According to PBEsol, PbHgS2 in P4/mmm has a cell volume per atom of 23.4 Å³ per atom.
At the r2SCAN+D3(BJ) level, SiTe in Imma, orthorhombic shows a cell volume per atom of 31.1 Å³ per atom.
At the LDA level, ordered GaTe$_{0.5}$S$_{0.5}$ in P4/mmm, tetragonal (under an applied pressure of 3 GPa) shows a cell volume per atom of 20.1 Å³ per atom.
At the SevenNet-0 (machine-learned potential) level, V2InN in P63/mmc shows a cell volume per atom of 13.5 Å³ per atom.
At the r2SCAN level, Ag$_2$InSbSe$_4$ in Cccm, orthorhombic shows a cell volume per atom of 23.1 Å³ per atom.
At the r2SCAN level, Be$_5$Fe in F$\bar{4}$3m, cubic (antiferromagnetic order between adjacent (111) planes) shows a cell volume per atom of 8.5 Å³ per atom.
At the optPBE-vdW level, MoS2 in R-3m shows a cell volume per atom of 18.6 Å³ per atom. Experiment gives MoS2 (R3m) a volume of 17.73 Å³/atom (diffraction).
According to HSE06, WGe2 in P6222 has a cell volume per atom of 14.9 Å³ per atom.